First-principles data

Sc₄Sb₃Te [Cmmm] was studied in r2SCAN+rVV10, where its ΔHf equals -1.20 eV atom⁻¹.

Ca3SnSe4 [R-3m] was studied in r2SCAN+rVV10, where its ΔHf equals -1.84 eV atom⁻¹.

zabuyelite (lithium carbonate) [C2/c] was studied in r2SCAN+rVV10, where its ΔHf equals -2.05 eV atom⁻¹. As measured, it has a formation enthalpy of -1200 kJ/mol (thermochemical compilation).

MoIn₂₄As₇Te₂₄ [Cm] was studied in r2SCAN+rVV10, where its ΔHf equals -0.33 eV atom⁻¹.